Calculated properties

1. alpha-SnO (P4/nmm), sheet, 3 layers: LDA ionization potential 4.3 eV [observed: SnO (P4/nmm): ionisation energy 4.65 eV (film, p-type, measured in air, photoelectron spectroscopy in air)]
2. wurtzite CdSe (P63mc), (10-10) surface, 11.4 Å film: MS2 ionization potential 5.8 eV [observed: CdSe (wurtzite, P63mc): ionisation energy 6.62 eV (photothreshold)]
3. MoWSeTe₃ (P2₁/m, No. 11), two-dimensional structure, number of layers: 2: optB88-vdW ionization potential 5.2 eV
4. silicon nitride, (0001)-oriented film, thickness: approx. 7 Å: GGA-PBEsol ionization potential 5.8 eV
5. germanium telluride, two-dimensional structure: LDA ionization potential 4.3 eV
6. baddeleyite-type TaNO (001) surface, 10.3 Å thick film: HSE06@PBE ionization potential 7.7 eV
7. Ge₃C (11-20) surface (P3m1, No. 156), 7.2 Å thick film: vdW-DF-cx ionization potential 4.6 eV
8. α-cesium chloride (110) surface, 5.6 Å thick film: HSE ionization potential 6.4 eV [observed: CsCl (Pm-3m): ionisation energy 7.71 eV (photoelectric threshold)]
9. Sn2GeSeTe2 (P3m1), (11-20) surface, 6.5 Å film: GGA-PBE ionization potential 4.7 eV
10. HgTe (F-43m), (110) surface, 6.9 Å film: GGA-PBEsol ionization potential 4.9 eV [observed: HgTe (F-43m): ionisation energy 5.5 eV (photoelectric threshold)]
11. Ge2Si (C2/m), (100) surface, 12.0 Å film, hydrogen-capped: GGA-PBE ionization potential 4.4 eV
12. zinc-blende gallium arsenide (110) surface (F-43m, No. 216), 16.3 Å thick film: r²SCAN ionization potential 5.2 eV [observed: ionisation energy 5.47 eV ((110) face)]
13. Sn₃SiGe₂C₆ (010) surface (Cm, No. 8), 15.3 Å thick film: GGA-PBE ionization potential 5.0 eV
14. alpha-LiAlO2 (R-3m), (11-20) surface, 7.1 Å film: GGA-PBEsol ionization potential 5.7 eV
15. Mg₂CaSb₂ (0001) surface (P-3m1, No. 164), 14.9 Å thick film: GGA-PBEsol ionization potential 3.9 eV
16. tetradymite Bi₂Te₂S, two-dimensional structure, number of layers: 2: PBE+D3(BJ) ionization potential 5.1 eV
17. AlGaScN₃ (010) surface (Imm2, No. 44), 6.6 Å thick film: HSE ionization potential 5.1 eV
18. In₂Sb₄Se₆Te₃, two-dimensional structure: PBE+D3(BJ) ionization potential 5.4 eV
19. VNbO₅ (010) surface (Cm, No. 8), 5.6 Å thick film: LDA ionization potential 6.8 eV
20. θ-Al2O3 (C2/m), (100) surface, 11.6 Å film: WC ionization potential 7.1 eV
21. rock-salt sodium hydride (001) surface, 7.2 Å thick film: GGA-PBEsol ionization potential 4.1 eV
22. Sn₃ZrS₈ (P2/m, No. 10), two-dimensional structure, number of layers: 1: r2SCAN+rVV10 ionization potential 7.0 eV
23. SnSiO4 (I41/amd), (110) surface, 4.6 Å film: LDA ionization potential 8.3 eV
24. NbZrBSi (11-20) surface (R3m, No. 160), 3.4 Å thick film: RPBE ionization potential 4.0 eV
25. MgSiO3 (R3c), (11-20) surface, 9.7 Å film: GGA-PBEsol ionization potential 6.7 eV
26. MgCdTe2 (R3m), (11-20) surface, 6.9 Å film: PBE+D4 ionization potential 5.4 eV
27. ordered Si₀.₅Sn₀.₅ (11-20) surface (P3m1, No. 156), film thickness: 6.4 Å, termination: H: GGA-PBEsol ionization potential 4.7 eV
28. LiRbS (100) surface (P4/nmm, No. 129), 8.7 Å thick film: GGA-PBEsol ionization potential 3.7 eV
29. zinc-blende BiTl (110) surface, 4.8 Å thick film: r²SCAN ionization potential 4.4 eV
30. VLaN₂F₂ (110) surface (Imma, No. 74), 10.7 Å thick film: GGA-PBEsol ionization potential 5.5 eV
31. ilmenite magnesium metastannate (0001) surface, 18.8 Å thick film: HSE06@PBE ionization potential 7.5 eV
32. MoW₂Te₃SSe₂, two-dimensional structure: GGA-PBEsol (remark: doubtful) ionization potential 4.8 eV